Calculated properties

The (111) surface of Au [Fm-3m] (7.0 Å film) was studied in PBE, where its work function equals 5.32 eV. In the lab, the (111) surface of Au (Fm-3m) shows a work function of 5.31 eV ((111) face).

The (010) surface of SnSiO4 [Pc] (5.3 Å film) was studied in HSE06@PBE, where its electron affinity equals 5.11 eV.

Al2InB3N6 [P31m] was studied in PET-MAD-S 1.6 (machine-learned potential), where its formation energy equals -0.72 eV per atom.

Within PET-OMat-S (machine-learned potential), neutral interstitial N (Nᵢ) in In₂Sc₃YN₆ [Pmm2] (24-atom simulation cell, with respect to the elemental phases) is found to have a formation energy of 2.37 eV.

The (11-20) surface of Al₂GaCu₂ [P3m1] (thickness t = 8.2 Å) was studied in rev-vdW-DF2, where its work function equals 4.56 eV.

Within r2SCAN, substitutional S on the B site (S(B)) in AlB2-type YB₂ [P6/mmm] (1/16 substitution) is found to have a density of states within about 0.4 eV of the Fermi level of 0.264 states/eV per atom.

Within PBE, the (0001) surface of ilmenite-type NiMnO₃ [R-3] (thickness t = 4.6 Å) (remark: not the ground state; doubtful) is found to have a net magnetic moment of 0.66 μB per atom.

Ga₃Ti [Pm-3m] was studied in r2SCAN, where its density of states within about 0.4 eV of the Fermi level equals 0.498 states/eV per atom.